We ran optPBE-vdW on Ni1 Pd6 Sn1 (P4/mmm, tetragonal) and found that its volume is 15.6 Å³/atom.

We ran DFT-r2SCAN on Bi1 O2 P1 Sr5 (Cm, monoclinic) and found that its volume is 27.9 Å³/atom.

When Cl3 Np1 (P63/m, hexagonal) is calculated with DFT-PBEsol, the volume is 24.2 Å³/atom. As measured, it has a volume of 25.36 Å³/atom (diffraction).

When As1 In7 Sb6 (I-4m2, tetragonal) is calculated with DFT-r2SCAN, the volume is 34.2 Å³/atom.

When Br3 Cs1 Mn1 (P63/mmc, hexagonal) is calculated with BEEF-vdW (remark: not the ground state), the volume is 36.1 Å³/atom. Experimentally, it has a volume of 32.76 Å³/atom (diffraction).

We ran rev-vdW-DF2 on Ta2SiGe (Pmmm) and found that its volume is 16.4 Å³/atom.

When Sr3Cu2O5 (Immm) is calculated with DFT-PBEsol, the volume is 13.8 Å³/atom.

We ran DFT-HSE06 on Ba3 Cu1 (Cmmm, orthorhombic) and found that its volume is 56.8 Å³/atom.

When Co2 Ge1 Si1 Ti2 (P21/m, monoclinic) (at 8 GPa) is calculated with DFT-r2SCAN, the volume is 12.7 Å³/atom.

When Pb7 Pt3 (Im-3m, cubic) is calculated with MACE-MPA-0 (machine-learned potential), the volume is 25.8 Å³/atom.

We ran r2SCAN+D3(BJ) on Al4 Bi4 Ga1 In1 P2 (Cm, monoclinic) and found that its volume is 28.2 Å³/atom.

We ran DFT-r2SCAN on Ga1 O2 V1 (R-3m, rhombohedral) and found that its volume is 11.0 Å³/atom.

We ran DFT-PBEsol on Ag1 Ni2 Sn2 (P3m1, trigonal) and found that its volume is 16.6 Å³/atom.

When L12 NbIr3 is calculated with optB88-vdW, the volume is 15.1 Å³/atom. As measured, it has a volume of 14.75 Å³/atom (diffraction).

We ran MACE-MPA-0 (machine-learned potential) on Fe1 Hf3 Rh2 (P4/mmm, tetragonal) (+2.4% (001) biaxial strain) and found that its volume is 17.0 Å³/atom.

We ran DFT-r2SCAN on Heusler MnCo2Si (Fm-3m, cubic) and found that its volume is 10.9 Å³/atom. As measured, MnCo2Si (Fm-3m) has a volume of 11.09 Å³/atom (diffraction).